Calculated properties

compound & symmetry & system & theory & V/N [Å³/atom] & experiment \\
\hline
cubic manganomanganic oxide & F$\bar{4}$3m & - & PBE & 11 & Mn3O4 (I41/amd): volume = 11.21 Å³/atom (diffraction) \\
cubic cobalt monosilicide & F$\bar{4}$3m & - & MACE-MPA-0 (machine-learned potential) & 17 & - \\
orthorhombic Sn$_{3}$GeO$_{8}$ & Immm & under uniaxial strain of +0.75% in the [010] direction & PBE & 12 & - \\
lonsdaleite germanium & - & under uniaxial strain of +3% in the [11$\bar{2}$0] direction & PBE & 24 & unstrained Ge (Fd-3m): volume = 22.64 Å³/atom (298 K, diffraction) \\